BiS4Sc6 (space group Cmcm, no. 63) / r2SCAN / volume: 19.7 Å³/atom
Zn2AuBS4 (space group I-42m) / HSE06 / volume: 17.9 Å³/atom
BiIn7Mg8S4Se16 (space group P3m1, no. 156) / HSE06+D3 / volume: 24.1 Å³/atom
AuPd5Te (space group P4/mmm, no. 123) / r2SCAN / volume: 17.2 Å³/atom
GeS (germanium monosulfide) (space group Cmcm, no. 63) / r2SCAN+D4 / volume: 24.2 Å³/atom; vs experiment: GeS (Pnma): volume 20.48 Å³/atom (diffraction)
Mo2RuTe4 (space group P1, no. 1) / r2SCAN+rVV10 / volume: 25.3 Å³/atom
Eu2HgLi (space group P4/mmm, no. 123) / r2SCAN+rVV10 / volume: 29.6 Å³/atom
gamma-Ba4O9Ta2 (space group P6_3/m, no. 176) / r2SCAN / volume: 17.7 Å³/atom; vs experiment: volume 17.83 Å³/atom (diffraction)
CsScS2 (space group P63/mmc) / r2SCAN / volume: 25.9 Å³/atom
LiN5Zr4 (space group I4/m, no. 87) / r2SCAN / volume: 11.7 Å³/atom
GeSSc2 (space group R-3m, no. 166) / r2SCAN+rVV10 / volume: 19.3 Å³/atom
Ta2N (ditantalum nitride) (space group P-3m1, no. 164) / r2SCAN / volume: 13.3 Å³/atom